{"formula": "scheelite-type ZrGeO4", "experimental value": "volume = 10.41 Å³/atom (diffraction)", "xc": "r2SCAN+rVV10", "V/N [Å³/atom]": 10.4}
{"formula": "YAuS2", "sg": "R-3m, No. 166", "case": "carriers: holes", "xc": "PBEsol, with HSE06's band energies", "hole mobility μ_h along the most favorable axis, calculated with full matrix elements [cm2/V·s]": 88, "in-plane hole mobility (ab plane of a tetragonal, trigonal or hexagonal crystal) [cm2/V·s]": 51, "hole mobility parallel to the c axis of a uniaxial crystal [cm2/V·s]": 88, "weighted hole mobility μ(m*_DOS/m_e)^(3/2) [cm2/V·s]": 23, "τ_m (holes) [fs]": 19, "abs(S) at n_h = 10¹⁸ cm⁻³ (same model) [uV/K]": 370}
{"formula": "TiNb2Ga", "sg": "Ama2, No. 40", "xc": "r²SCAN", "V/N [Å³/atom]": 16.9}
{"formula": "Ca3Ti4N7 (20-3)", "sg": "C2/m, No. 12", "xc": "r²SCAN", "E_surf [J m⁻²]": 1.24}
{"formula": "Rb2Mo2O7", "sg": "P-3m1", "xc": "HSE06", "calculated band gap [eV]": 5.52}
{"formula": "double perovskite Sr2MgOsO6", "xc": "r2SCAN, harmonic", "phonon cutoff frequency from r2SCAN [cm-1]": 818, "min. cell-doubling phonon freq. (r2SCAN, imaginary as negative) [cm-1]": 38, "ratio of the frequencies just above and just below the lowest phonon gap in r2SCAN (1 for a gapless spectrum)": 1.03, "harmonic vibrational heat capacity per unit volume at 298 K calculated with r2SCAN [MJ/(m³·K)]": 2.7}
{"formula": "w-BN", "sg": "P63mc, No. 186", "experimental value": "BN (F-43m): volume = 5.91 Å³/atom (diffraction)", "xc": "r²SCAN", "V/N [Å³/atom]": 5.9}
{"formula": "SrCa4Se3", "sg": "I4mm, No. 107", "xc": "GGA-PBEsol", "magnetization M [μB per atom]": 0.00}
{"formula": "Cs2TeI6", "sg": "Fm-3m", "xc": "r2SCAN+rVV10", "B_0 [GPa]": 14}
{"formula": "HfNbP", "sg": "Pnma", "xc": "r²SCAN", "B_0 [GPa]": 186}
{"formula": "Li2Zn3Ge3O4N4", "sg": "P-4, No. 81", "case": "temperature: 300", "xc": "HSE06", "lattice thermal cond. κ_latt ∥ c (T = 300 K, HSE06, Boltzmann eq.) [W/(m·K)]": 7.87}
{"formula": "LaPd3Au9", "sg": "C2/m, No. 12", "xc": "r²SCAN", "B_0 [GPa]": 133}
{"formula": "ordered Ge0.125Si0.875C", "sg": "P63mc, No. 186", "xc": "HSE06", "V/N [Å³/atom]": 10.5}
{"formula": "K3Ni2O4", "sg": "Cmcm, No. 63", "xc": "r2SCAN+U", "remark": "the magnetic order is undecided", "magnetization M [μB per atom]": 0.11}
{"formula": "In2W3O12", "sg": "Pm, No. 6", "experimental value": "In2W3O12 (Pbcn): volume = 18.38 Å³/atom (diffraction)", "xc": "r²SCAN", "V/N [Å³/atom]": 21.2}
{"formula": "Cd2Al2Te5", "sg": "C2", "xc": "r2SCAN+rVV10", "magnetization M [μB per atom]": 0.00}